When ZnTl2F4 in I4/mmm, #139 is calculated with PET-MAD-S 1.6 (machine-learned potential) (remark: without LO-TO splitting), the top zone-centre optical mode is 383 1/cm. We ran DFT (PBEsol) on InPdSr in P-6m2, #187 (remark: without LO-TO splitting) and found that its top zone-centre optical mode is 173 1/cm. When Zn2Ti6As in P-62m, #189 is calculated with hybrid DFT (HSE06) (remark: doubtful: it includes the strain energy of another functional's geometry), the enthalpy of formation is -0.4 eV atom⁻¹. When HfSc3Co2 in Fmm2 is calculated with DFT (r2SCAN), the near-Fermi-level density of states (DOS, window half-width ≈ 0.2 eV) is 1.153 states/eV per atom. When Cu2AgPd3 in P-3m1, #164 (+1.2% [11-20]/[0001] shear strain) is calculated with HISS, the theoretical band gap Eg is 0.0 eV. When rock salt CdS (-1% biaxial strain parallel to (110)) is calculated with MACE-MPA-0 (machine-learned potential), the atomic volume is 21 Å³/atom. Experimentally, unstrained CdS (F-43m) has a volume of 24.81 Å³/atom (diffraction). When AlBiF6 in R-3, #148 is calculated with DFT (PBEsol), the atomic volume is 15 Å³/atom. When Al4NiPt2Ru in Cmmm, #65 is calculated with DFT (r2SCAN), the near-Fermi-level density of states (DOS, window half-width ≈ 0.2 eV) is 0.326 states/eV per atom. When ordered LaZn2Al0.5Ga1.5 in C222, #21 is calculated with DFT (PBEsol), the atomic volume is 19 Å³/atom. When VAs2 in P6422 is calculated with DFT (PBEsol), the min. optical phonon freq. at Γ (imag. as negative) is 54.73 1/cm. When Pd3NiRu4Si4 in I-42m, #121 is calculated with HSE12 (remark: doubtful), the atomic volume is 14 Å³/atom. We ran DFT (r2SCAN) on HfAsSb in P4/nmm, #129 and found that its near-Fermi-level density of states (DOS, window half-width ≈ 0.2 eV) is 0.296 states/eV per atom. We ran PBEsol+DMFT on Ti2FeIr2NiAl2 in P-4m2 and found that its largest persistent d-electron local moment in the paramagnet is 0.404 Bohr magnetons, its largest equal-time local magnetic moment of any d shell is 1.696 Bohr magnetons and its mass enhancement factor is 1.375. When InCuBaSi2 in I-4m2, #119 is calculated with DFT (r2SCAN), the enthalpy of formation is -0.2 eV atom⁻¹. We ran r2SCAN+D3(BJ) on ordered TiS0.5Se1.5 in Pm, #6 (-1.5% uniaxial deformation along [100]) and found that its atomic volume is 21 Å³/atom. When Bi2Ge2O7 in C2/m (on the lattice of Bi2Si2O7) is calculated with B3PW91, the theoretical band gap Eg is 3.5 eV.